Simulation summary

Zn2GaAl [C2/m] was studied in r²SCAN, where its minimum first-shell distance around Al equals 2.775 Å and its first-shell Al bond distance (max.) equals 2.812 Å.
Within r²SCAN, Cs3K3Br2ClI3 [No. 8] is found to have an effective mass of electrons of 0.38 mₑ.
Within HISS, TiMnCoSn [No. 216] is found to have a K0 of 211 GPa.
Y3C2 [No. 166] was studied in HSE06+D3(BJ), where its near-Fermi-level density of states (DOS, window half-width ≈ 0.2 eV) equals 0.211 states/eV per atom.
Within RS-DDH, PH2F3 [No. 63] (P = 0.5 GPa) is found to have a calculated Eg^dir of 11.65 eV.
Mg2CdHgTe4 [I-4] was studied in BEEF-vdW, where its K0 equals 32 GPa.
Within GGA-PBEsol, Li2SrI4 [No. 12] (remark: without LO-TO splitting) is found to have a top zone-centre optical mode of 313 cm-1.
Within r²SCAN, Sc2SbTe [No. 166] (constrained to the Sc2SbSe lattice) is found to have a bulk resistivity at room temperature of 17.7 uOhm cm.
CsCl-type LiPd [Pm-3m] was studied in HSE06, where its atomic volume equals 13.2 Å^3/atom. In experiments on LiPd (Pm-3m), the volume is 13.19 Å³/atom (diffraction).
Mg2TaPt3 [No. 123] was studied in mBEEF, where its atomic volume equals 15.2 Å^3/atom.
Al3B2P5 [Imm2] was studied in LDA (remark: doubtful: it includes the strain energy of another functional's geometry), where its E_f equals -0.35 eV atom⁻¹.
Within vdW-DF2, TaTi2N3 [P31m] is found to have an E_f of -1.19 eV atom⁻¹.
Within RPA@r²SCAN, CuHgAl4 [No. 123] (remark: doubtful: the cell and its end members may not have kept one structure) is found to have a ΔH_mix relative to HgAl2 (Fm-3m) and CuAl2 (Fm-3m) of -3.694 meV/atom.
Within HSE12, CsLi2Sb [No. 166] is found to have a calculated band-gap energy of 1.33 eV.
Within r²SCAN-L, BaZnGa3 [No. 119] is found to have a near-Fermi-level density of states (DOS, window half-width ≈ 0.2 eV) of 0.355 states/eV per atom.
Within r²SCAN, Mo6ZnSi [No. 200] is found to have an E_f of -0.17 eV atom⁻¹.
Within PET-OMat-S (machine-learned potential), Ni2CuAg5 [No. 10] is found to have a K0 of 111 GPa.
LiCu3O2 [No. 3] was studied in MACE-MPA-0+D3(BJ) (machine-learned potential), where its GH equals 11.82 GPa, its Young's modulus (Voigt–Reuss–Hill average) equals 34.04 GPa, its Hill-averaged Poisson ratio equals 0.440, its polycrystalline longitudinal sound velocity equals 4.656 km s⁻¹, its aggregate shear-wave velocity VS equals 1.526 km s⁻¹ and its Debye temperature (elastic) equals 222.7 K.
Cu3O [No. 162] was studied in GGA-PBEsol, where its lowest zone-center optical phonon frequency (negative if imaginary) equals 105.2 cm-1.
WNi2Cu [No. 123] was studied in LDA, where its near-Fermi-level density of states (DOS, window half-width ≈ 0.2 eV) equals 0.546 states/eV per atom and its average Fermi velocity equals 4.230 10⁵ m/s.
BaAu2P4 [No. 139] was studied in BEEF-vdW, where its lowest zone-center optical phonon frequency (negative if imaginary) equals 11.46 cm-1.
tetragonal SrMoO4 was studied in HSE06, where its calculated band-gap energy equals 5.26 eV.
SrMg2Ti2O7 [Imm2] was studied in GGA-PBEsol, where its one-third of the trace of the high-frequency dielectric tensor equals 5.001 and its mean long-wavelength refractive index equals 2.236.
B2 MnRh was studied in HSE06, where its E_f equals -0.51 eV atom⁻¹.
TaNb4Mo [No. 65] (+2% uniaxial deformation along [100], cell otherwise fixed) was studied in PET-OMAD-S (machine-learned potential) (remark: without LO-TO splitting), where its top zone-centre optical mode equals 215 cm-1.
Sc2Ag3 [No. 139] (P = 2.5 GPa) was studied in mBEEF, where its atomic volume equals 18.8 Å^3/atom.
CsYS2 [P63/mmc] was studied in HISS, where its atomic volume equals 28.8 Å^3/atom.
Ge4S6SeTe [No. 160] was studied in PET-OMat-S (machine-learned potential), where its C44 equals 20.11 GPa, its Hill-averaged Poisson ratio equals 0.288, its polycrystalline longitudinal sound velocity equals 4.210 km s⁻¹, its aggregate shear-wave velocity VS equals 2.297 km s⁻¹ and its Debye temperature (elastic) equals 273.8 K.
Rb2NaKH4 [Cmmm] was studied in PET-OMAD-S (machine-learned potential), where its GH equals 8.86 GPa, its Young's modulus (Voigt–Reuss–Hill average) equals 21.85 GPa, its Hill-averaged Poisson ratio equals 0.233, its polycrystalline longitudinal sound velocity equals 3.398 km s⁻¹, its aggregate shear-wave velocity VS equals 2.006 km s⁻¹ and its Debye temperature (elastic) equals 235.0 K.
Within r²SCAN, tetragonal PbTiO3 (remark: doubtful: two programs disagree under PBEsol) is found to have a directionally averaged linear coefficient of thermal expansion (CTE) at room temperature of 1.280 ppm/°C. Experiment gives it a linear thermal expansion coefficient of -4.5 10⁻⁶/K (298 to 623 K).
SrNi2Ga3 [P6/mmm] was studied in r²SCAN, where its bulk resistivity at room temperature equals 33.5 uOhm cm.
Within Tersoff (force field), ZnO [No. 186] ((11-20)-plane biaxial strain: +0.5%) is found to have an atomic volume of 11.9 Å^3/atom.